Within HSE06 hybrid DFT, Tl2HgSiS4 [I-42m] is found to have a calculated VBM–CBM gap of 1.70 eV.
Tl2PdSnS4 [I4/mcm] was studied in HSE06 hybrid DFT, where its calculated VBM–CBM gap equals 0.94 eV.
SrHf4O9 [I-4] was studied in HSE06 hybrid DFT, where its calculated VBM–CBM gap equals 5.73 eV.
Within HSE06 hybrid DFT, Ba4 O8 Sn1 Zr1 [Cmmm] is found to have a calculated VBM–CBM gap of 4.98 eV.
Bi1 Cd1 I1 Se2 [C2/m] was studied in HSE06 hybrid DFT, where its calculated VBM–CBM gap equals 2.02 eV.
Within GGA-PBE, H4 K2 Mg1 [I4/mmm] is found to have a calculated VBM–CBM gap of 3.46 eV.
Within HSE06 hybrid DFT, Cl6 K2 Ta1 [I4/mmm] is found to have a calculated VBM–CBM gap of 1.37 eV.
Within GGA-PBE, Cu1 Ti3 [Pm$\bar{3}$n] is found to have a calculated VBM–CBM gap of 0.00 eV.
Ba1 Eu1 O6 Si2 [P2$_1$] was studied in HSE06 hybrid DFT, where its calculated VBM–CBM gap equals 2.60 eV.
Cs2 Pd1 [P6$_3$/mmc] was studied in GGA-PBE, where its calculated VBM–CBM gap equals 1.02 eV.
O1 Pb1 Se2 Th1 [P4/nmm] was studied in r2SCAN+rVV10, where its calculated VBM–CBM gap equals 0.90 eV.
F7 Sr1 Ta1 [P2$_1$/m] was studied in HSE06 hybrid DFT, where its calculated VBM–CBM gap equals 7.89 eV.
Cd2 Mg2 Na1 P3 [R$\bar{3}$m] was studied in GGA-PBEsol, where its calculated VBM–CBM gap equals 0.21 eV.
F6 In1 Na1 Tl2 [R3] was studied in PBE0, where its calculated VBM–CBM gap equals 5.81 eV.
A15 Nb3Os [Pm-3n] was studied in GGA-PBE, where its calculated VBM–CBM gap equals 0.00 eV. In the lab, it shows a band gap of 0 eV (a metal, no gap).
Within GGA-PBE, Ba1 Bi1 Na1 [F$\bar{4}$3m] is found to have a calculated VBM–CBM gap of 0.71 eV.
Mg2 N3 Ta1 [C2/m] was studied in HSE06 hybrid DFT, where its calculated VBM–CBM gap equals 2.15 eV.
B2 Na1 Ni3 [P6$_2$22] was studied in r2SCAN meta-GGA, where its calculated VBM–CBM gap equals 0.00 eV.
Within r2SCAN+U+rVV10, F8 Pd1 W1 [Cmcm] is found to have a calculated VBM–CBM gap of 1.12 eV.
Be2 Pt1 Zr1 [Fm$\bar{3}$m] was studied in r2SCAN meta-GGA, where its calculated VBM–CBM gap equals 0.00 eV.
Ca1 Cs2 O2 [Ibam] was studied in DD-r2SCANH with spin-orbit coupling, where its calculated VBM–CBM gap equals 4.87 eV.
Within r2SCAN+U, Ca2 Fe3 La1 O8 [R$\bar{3}$m] is found to have a calculated VBM–CBM gap of 2.13 eV.
Ca3 F3 N1 [Pm$\bar{3}$m] was studied in HSE06 hybrid DFT, where its calculated VBM–CBM gap equals 3.40 eV.
Hg1 O4 W1 [C2/c] was studied in DD-r2SCANH with spin-orbit coupling, where its calculated VBM–CBM gap equals 4.43 eV.
Within HSE06 hybrid DFT, O3 Sr1 Th1 [Pnma] is found to have a calculated VBM–CBM gap of 5.49 eV.
Within r2SCAN meta-GGA, Bi1 Na1 [I4$_1$/amd] is found to have a calculated VBM–CBM gap of 0.00 eV. Experimentally, Bi1 Na1 (L1_0, P4/mmm) has a band gap of 0 eV (a metal, no gap).
Cd1 P2 Sr2 [Cmc2$_1$] was studied in DD-r2SCANH with spin-orbit coupling, where its calculated VBM–CBM gap equals 1.88 eV.
Within DD-r2SCANH with spin-orbit coupling, Ba1 S2 Zn1 [P3m1] is found to have a calculated VBM–CBM gap of 3.01 eV.
Within r2SCAN meta-GGA, Na2CdO2 [I41/acd] is found to have a calculated VBM–CBM gap of 0.53 eV.
Within HSE06 hybrid DFT, F6 Na1 P1 [I4/m] is found to have a calculated VBM–CBM gap of 9.87 eV.
YCuTeSe [Pnma] was studied in HSE06 hybrid DFT, where its calculated VBM–CBM gap equals 1.64 eV.
Within r2SCAN meta-GGA, cubic perovskite RbCaF$_3$ is found to have a calculated VBM–CBM gap of 7.44 eV. In experiments on it, the band gap is 10.9 eV.